First-principles data

TeMoO6, 2D form by DFT (PBE) (remark: doubtful) -> workfunction 8.15 eV
Rb2ScAgBr6 (P4/mmm, #123), P4/mmm configuration, 67% heteroatomic pairs by HSE06 hybrid DFT -> calculated band-gap energy 3.17 eV
GeSiO4 (I41md, #109) by PBE0@PBE -> calculated lowest direct bandgap 5.761 eV
CdZnSSe (P-6m2) by optB88-vdW -> formation energy per atom -0.51 eV per atom
NaMg14Nb (P-6m2, #187) by DFT (PBEsol) -> electronic DOS in a window of about ±0.4 eV centered on the Fermi energy 0.544 states/eV per atom
GaAlO3 (Cm, #8), +1% biaxial (001) strain at constant perpendicular cell length by HSE06@PBE -> calculated band-gap energy 4.60 eV; vs observed: GaAlO3 (alloy, R-3c): band gap 6.45 eV (film, XPS energy-loss onset)
Ga4Te2SeS (Cm, #8) by PBE+D3(BJ) -> electron effective mass 0.31 m_0
ZrTiSiGe (Pm, #6), 12 GPa by DFT-LDA -> cell length a 5.045 Å, unit-cell parameter b 3.627 Å, cell length c 6.577 Å, ρ 6.619 g cm⁻³, average nearest-neighbor distance 2.494 Å, min. Si–1NN distance 2.410 Å
barium iron tantalate (P4/mmm, #123), ferromagnetic by r2SCAN meta-GGA (remark: doubtful: it includes the strain energy of another functional's geometry) -> formation energy per atom -2.85 eV per atom
cubic perovskite GeTiO3 by DFT (PBE) (remark: doubtful) -> direction-averaged hole mass mh (harmonic mean) 1.486 m_0
SnCdO2 (P4mm, #99) by r2SCAN+D3(BJ) -> cell length a 3.886 Å, cell length c 4.422 Å, ρ 6.543 g cm⁻³, average nearest-neighbor distance 2.185 Å
SnSeTe (P63mc, #186), 0.5 GPa by DFT-LDA -> electronic DOS in a window of about ±0.2 eV centered on the Fermi energy 0.563 states/eV per atom